DFT results

Compound & Symmetry & Case & Functional & Computed min. direct gap [eV] & measured \\
\hline
hexagonal boron nitride & - & [11$\bar{2}$0], [0001] shear strain component = +3.6% & HSE12s & 6.085 & BN (hexagonal (layered), P63/mmc): smallest direct gap 6.42 eV (film, 300 K, photocurrent excitation spectroscopy) \\
RbYSnBr$_6$ & P312, no. 149 & - & HSE03 & 4.121 & - \\
Ga$_4$Al$_2$As$_5$Sb & P3m1, no. 156 & - & r2SCAN & 0.344 & - \\
LiNbO$_2$ (lithium niobite) & P6$_3$/mmc, no. 194 & uniaxially strained by +1% along [11$\bar{2}$0] & AM05 & 1.527 & - \\
CsAuC$_2$ & P4/mmm, no. 123 & - & HSE06 & 2.889 & - \\
half-Heusler TiIrSb & - & uniaxially strained by +2.4% along [110] & HSE06 & 2.394 & unstrained TiIrSb (F-43m): smallest direct gap 2.4 eV (powder, diffuse reflectance) \\
BaZrAsPO8 & Cm & -2.4% biaxial strain in the (001) plane & BLYP & 4.152 & - \\
SrPb$_5$Te$_6$ & C2/m, no. 12 & biaxially strained by +1.5% in the (010) plane & r2SCAN+rVV10 & 1.368 & - \\